crystal, symmetry, system, theory, remark, result, measured
S5SeSnTi2, No. 156, -, r2SCAN+D3(BJ), -, lowest optical phonon at the zone centre (negative if imaginary) 23.83 cm⁻¹, -
AgAu3, No. 25, -, DFT-HSE06, without LO-TO splitting, highest zone-center phonon 151 cm⁻¹, -
cadmium hexafluorozirconate, No. 225, 16 GPa, HSE06+BSE, -, binding energy of the lowest direct exciton 2.257 eV; energy of the lowest bright exciton 6.373 eV; refractive index at 589 nm with excitons 1.514, -
InN4Sc3, No. 139, -, HSE03, -, calculated band gap 1.4 eV, -
Al2B3N5, No. 160, "biaxial ε∥ = -0.75%, (0001) plane", DD-RSH-CAM, -, calculated band gap 4.8 eV, -
In3LaPt, No. 107, "biaxial ε∥ = +2%, (001) plane", r2SCAN+D3(BJ)-ATM+SOC, -, "density of states within about 0.2 eV of the Fermi level 0.462 states/eV per atom; energy relative to the unstrained cell 0.931 meV/atom; mean in-plane stress, positive in tension 0.450 GPa", -
AgCaCu4, No. 216, -, DFT-PBEsol, -, lowest optical phonon at the zone centre (negative if imaginary) 96.44 cm⁻¹; electron-phonon coupling constant λ 0.244; electrons' mean free path at 300 K 14.01 nm, -
Cd2HgMg2SeTe4, No. 8, "biaxial ε∥ = -2%, (010) plane", DFT-r2SCAN, -, calculated smallest direct gap 1.179 eV, -
AsClSe, No. 12, 1 GPa, rVV10, -, volume 25 Å³ per atom, -
GaInSeY2, No. 8, -, HISS, -, density of states within about 0.4 eV of the Fermi level 0.167 states/eV per atom; energy of mixing from Y2Ga2Se and Y2In2Se in the R-3m structure 12.87 meV/atom, -
O2Sc3Se2, No. 12, -, SevenNet-l3i5 (machine-learned potential), -, lowest optical phonon at the zone centre (negative if imaginary) -83.32 cm⁻¹, -
Ga2S3SeZn, No. 8, -, r2SCAN+D4, -, electron effective mass 0.21 electron masses, -
AlIn5P4Sb2, No. 156, +0.75% axial strain in the [1-100] direction, SevenNet-l3i5 (machine-learned potential), -, volume 29 Å³ per atom, -
AlNiPtTi, No. 216, 8 GPa, DFT-PBEsol, -, volume 13 Å³ per atom, -
BrCl3I2Rb2Sn, No. 42, -, SevenNet-0 (machine-learned potential), -, volume 38 Å³ per atom, -
CoIrNiTa, No. 119, -, DFT-HSE06, -, density of states within about 0.2 eV of the Fermi level 0.312 states/eV per atom; spin polarisation near the Fermi level -2.00 %; largest spin moment on one atom 1.994 μB, -
AlIn3O6, No. 146, -, DFT-r2SCAN, -, static dielectric constant 12, -
yttrium monoaluminate, No. 167, -, DFT-PBEsol, -, calculated band gap 5.0 eV, -
dizinc stannate, No. 65, -, MACE-MPA-0 (machine-learned potential), -, lowest optical phonon at the zone centre (negative if imaginary) 62.52 cm⁻¹, -
AsBiCaO6, No. 149, "biaxial ε∥ = +1%, (11-20) plane", DFT-PBEsol, -, "energy relative to the unstrained cell 1.270 meV/atom; mean in-plane stress, positive in tension 1.531 GPa", -
SeSiZr3, No. 63, "biaxial ε∥ = +2.4%, (001) plane", DFT-PBEsol, without LO-TO splitting, highest zone-center phonon 348 cm⁻¹, -
ZnPd2Cu, Fm-3m, +0.8% biaxial strain in the (110) plane, DFT-HSE06, without LO-TO splitting, highest zone-center phonon 207 cm⁻¹, -
sodium nitrite, No. 44, -, DFT-HSE06, -, density 2.124 g/cm³; mean distance to the nearest neighbour 1.560 Å; lattice constant a 3.587 Å; lattice constant b 5.406 Å; lattice constant c 5.564 Å; mean distance from the Na site to its 7 nearest neighbours 2.512 Å, "density = 2.2 g/cm³ (rhombic), a = 3.518, b = 5.382, c = 5.535 Å (120 K, on the paper's own axes)"
Mg2Pb5S5Se2, No. 160, -, DFT-r2SCAN, without LO-TO splitting, highest zone-center phonon 297 cm⁻¹, -